Simulation summary

| crystal | symmetry | case | theory | remark | result | experiment |
|---|---|---|---|---|---|---|
| Ga₄Se₄TeS | C2/m | - | r2SCAN+rVV10 | - | crystal density 5.594 g/cc; mean NN distance 2.508 angstrom; a-axis lattice constant 18.92 angstrom; unit-cell edge length b 3.617 angstrom; c 6.644 angstrom; cell angle beta (conventional cell) 99.89 deg | - |
| Zr₁₀CrW intermetallic | P-1 | -1.6% (001) biaxial strain | r2SCAN meta-GGA | - | V/N 21 Å³/atom | - |
| Sc2H2FBr3 | P3m1 | +6.75% shear strain between [11-20] and [0001] | r2SCAN+D3(BJ) | - | E_strained − E_unstrained 1.629 meV atom⁻¹; shear stress component 0.380 GPa | - |
| RuNi2Pt2Pd | I-4m2 | - | HSE06 hybrid DFT | doubtful: it includes the strain energy of another functional's geometry | ΔEf -0.1 eV/atom | - |
| MoWY₂Ge₂C | Cm | uniaxially strained by +3% along [001] | r2SCAN meta-GGA | - | calculated bandgap 0.0 eV | - |
| Ta2W3 | R-3m | - | r2SCAN meta-GGA | - | V/N 17 Å³/atom | - |
| Hg₂Pb₃S₂Te₃ | Cm | - | DFT (PBEsol) | - | ΔEf -0.2 eV/atom | - |
| selenium | R-3m | - | r2SCAN+D3(BJ) | - | V/N 26 Å³/atom | Se (P21/c): volume 28.47 Å³/atom (173 K, diffraction) |
| iron distannide | Fddd | - | DFT-LDA | - | magnetization M 0.7 Bohr magnetons per atom | - |
| lead cadmium sulfide Pb₂CdS₃ | I4/mmm | - | DFT (PBEsol) | - | V/N 24 Å³/atom | - |
| TlScSe₂O₈ | P-3m1 | - | HSE06 hybrid DFT | - | ΔEf -1.4 eV/atom | - |
| BeCd₇S₆Se₂ | P3m1 | +2% (11-20) biaxial strain | DD-RSH-CAM | - | calculated minimum direct band gap 1.736 eV | - |
| TaLaN₂O | Fmmm | uniaxially strained by +3% along [100] | DFT (PBEsol) | - | calculated minimum direct band gap 0.787 eV | unstrained TaLaN2O (alloy, Imma): band gap 2.0 eV (optical measurement) |
| scandium gallium aluminum nitride Sc₂GaAl₂N₅ | I-4m2 | - | DFT (PBEsol) | - | calculated minimum direct band gap 2.144 eV | - |
| C₆Al₂Cl₁₀N₂S₄ | P-1 | +2% uniaxial deformation along [001], cell otherwise fixed | r2SCAN+D4 | doubtful | hole effective mass (harmonic mean over directions) 3.283 m₀ | - |
| yttrium rhodium phosphide YRh₂P₂ | P4/nmm | - | PBEsol+DMFT | - | largest persistent d-electron local moment in the paramagnet 0.095 Bohr magnetons; largest instantaneous d-shell magnetic moment 1.210 Bohr magnetons; mass enhancement m*/m 1.069 | - |
| FeAu₃Cu intermetallic | C2/c | - | HSE06 hybrid DFT | - | electronic density of states near the Fermi level (within about 0.2 eV) 0.300 states/eV per atom; spin polarization around the Fermi energy -25.57 %; highest spin magnetic moment among all atomic sites 3.491 Bohr magnetons | - |
| strontium nickel oxide Sr₃NiO | Pm-3m | - | r2SCAN meta-GGA | - | νH 0.269; longitudinal sound speed in the polycrystalline material 4.242 km s⁻¹; transverse elastic wave velocity in the polycrystal 2.385 km s⁻¹; θD^el 267.4 K | - |
| Mn₃Ir₄ intermetallic | I4/mmm | - | MACE-MPA-0 (machine-learned potential) | - | bulk modulus B0 192 GPa | - |
| Pt₅Au intermetallic | P4/mmm | - | PET-OMAD-S (machine-learned potential) | - | V/N 15 Å³/atom | - |
| HgZn5Se4Te2 | P31m | - | SevenNet-l3i5 (machine-learned potential) | - | V/N 27 Å³/atom | - |
| sodium lithium iron hydride Na₂LiFeH₆ | P-3m1 | - | DFT (PBEsol) | - | crystal density 1.786 g/cc; mean NN distance 1.783 angstrom; a-axis lattice constant 5.057 angstrom; c 4.819 angstrom; mean Fe-site bond distance (CN = 6) 1.590 angstrom | - |
| uranium copper phosphide UCuP₂ | I4/mmm | - | DFT (PBEsol) | - | magnetization M 0.4 Bohr magnetons per atom | net moment 0.245 μB/atom (by magnetic measurements, on a single crystal) |
| Al₂InNAs₂ | P3m1 | - | PET-OMat-S (machine-learned potential) | without LO-TO splitting | maximum zone-center phonon frequency (no LO-TO splitting) 672 cm-1 | - |